Computed values

compound, symmetry, case, functional, remark, result, experiment
NbMoS3Se, Cm, -, rVV10, -, cell volume per atom 20 Å³ per atom, -
CsKUBr6, F-43m, -, r2SCAN, -, magnetization M 0.2 Bohr magnetons per atom, -
HfZr2Se2Te4, Cm, -, LAK, doubtful: it includes the strain energy of another functional's geometry, E_form -1.1 eV/atom, -
Be3ZnTe3S, R3m, -, r2SCAN, -, bulk modulus K 64 GPa, -
MgY2F8 (magnesium yttrium fluoride), C2/m, "(110) face, 11.0 Å film", HSE06, -, surface energy 1.0 J m-2, -
Ca4Cu intermetallic, Cc, -, PBEsol, -, electronic density of states near the Fermi level (within about 0.4 eV) 0.958 states/eV per atom, -
MgCd2SSe2(100), Cmc2_1, 18.9 Å film, PBEsol, -, calculated bandgap energy 1.7 eV, -
ordered Zr0.5Ti0.5S2, P2/m, "freestanding sheet, 1 layer", HSE06+D3, -, cleaving energy 0.3 J m-2, -
Ga2Te5 (digallium pentatelluride), Cmc2_1, "freestanding sheet, 1 layer", SevenNet-l3i5+D3(BJ) (machine-learned potential), -, E_form -0.1 eV/atom, -
Ti4In2C (titanium indium carbide), I4_1/amd, "Zr replacing Ti (13-fold site), 1 in 16", r2SCAN, -, electronic density of states near the Fermi level (within about 0.4 eV) 0.722 states/eV per atom, -
TiRhCoSn, F-43m, -, PBEsol, not the ground state, a-axis lattice constant 6.163 Å; theoretical density 9.318 g/cm^3; mean distance to the closest neighbouring atom 2.669 Å; shortest interatomic distance 2.669 Å, -
RuPdGa2 intermetallic, Fm-3m, "Co replacing Ru, 1 in 8", r2SCAN, doubtful, total spin magnetic moment of the cell 1.29 Bohr magnetons, -
full-Heusler MgPd2Sb(110), -, 6.8 Å film, HSE03+SOC, -, electronic density of states near the Fermi level (within about 0.2 eV) 0.481 states/eV per atom, -
Ba2YPd3Sb4, C222, -, HISS, -, electronic density of states near the Fermi level (within about 0.4 eV) 0.297 states/eV per atom, -
Bi2Te2Se(010), P2_1/m, 10.8 Å film, r2SCAN, doubtful: the cell's symmetry or starting geometry may have kept it from a lower structure, E_vac − E_VBM 5.3 eV, -
ScSiTe3, P-31m, -, N12, doubtful: it includes the strain energy of another functional's geometry, E_form -0.6 eV/atom, -
Ru2CoNi2Al5 intermetallic, P4/mmm, "(110) face, 6.2 Å film", PBEsol, -, surface energy 2.2 J m-2, -
Tl2CdGeSe4, I-42m, -, r2SCAN, -, a-axis lattice constant 8.107 Å; unit-cell parameter c 6.788 Å; theoretical density 6.772 g/cm^3; mean distance to the closest neighbouring atom 2.668 Å; shortest interatomic distance 2.384 Å, "a = 8.014, c = 6.723 Å (powder X-ray diffraction), density = 6.995 g/cm³ (tetragonal, calculated from X-ray cell)"
Zn2Si3O8, C2/m, "neutral Si self-interstitial, 39-atom cell, from the pure elements", r2SCAN+rVV10, -, defect formation energy 2.2 eV, -
InSeO3F, P21/m, "(010) surface, 10.2 Å film", HSE03, doubtful: it includes the strain energy of another functional's geometry, surface energy 0.3 J m-2, -
Ti4GeSb7, Pm, -, MS-PBEl, -, electronic density of states near the Fermi level (within about 0.4 eV) 0.394 states/eV per atom, -
InGa2PSb2, Cm, "(010) surface, 4.2 Å film", PET-OMAD-S (machine-learned potential), -, surface energy 0.4 J m-2, -
Ba3LaAu4 intermetallic, P4/mmm, -, HSE06, -, electronic density of states near the Fermi level (within about 0.4 eV) 0.653 states/eV per atom, -
1T-hafnium(IV) telluride, P-3m1, "Fe replacing Hf, 1 in 9", HSE03, -, total spin magnetic moment of the cell 5.103 Bohr magnetons; highest spin moment of any atom 3.825 Bohr magnetons, -
LiCrSe2 (lithium chromium selenide), R-3m, "(11-20) face, 7.3 Å film", r2SCAN+rVV10, -, magnetization M 0.8 Bohr magnetons per atom, -
CdZn2Se2Te, P3m1, -, HISS+SOC, -, CBM effective mass 0.13 mₑ, -
PbGe2F6(010), C2/m, 6.9 Å film, HISS+SOC, "doubtful: the cells may differ in a second way, such as a distortion that only some of them made, so their differences needn't come from the stated change", calculated bandgap energy 5.6 eV, -
BaSnO3, R-3, "(11-20) surface, 5.7 Å film", HSE06, -, calculated min. direct gap 4.117 eV, "bulk BaSnO3 (cubic perovskite, Pm-3m): smallest direct gap = 3.5 eV (approximate)"
HfSnPt2Se8, C2/m, "neutral Se vacancy (site 2 of 4), 24-atom cell", HSE06, -, electronic density of states near the Fermi level (within about 0.4 eV) 0.101 states/eV per atom, -
Ba2PtAuAl4 intermetallic, Amm2, -, PBEsol, -, cell volume per atom 24 Å³ per atom, -
MnFeCoSi, F-43m, -, PBEsol, -, a-axis lattice constant 5.535 Å; theoretical density 7.749 g/cm^3; mean distance to the closest neighbouring atom 2.397 Å; average distance between Mn and its 8 nearest neighbours 2.397 Å; average distance between Fe and its 8 nearest neighbours 2.397 Å, a = 5.66 Å (powder XRD)
La2Zn3Ge (lanthanum zinc germanide), Pmm2, -, HSEsol, -, electronic density of states near the Fermi level (within about 0.4 eV) 0.634 states/eV per atom, -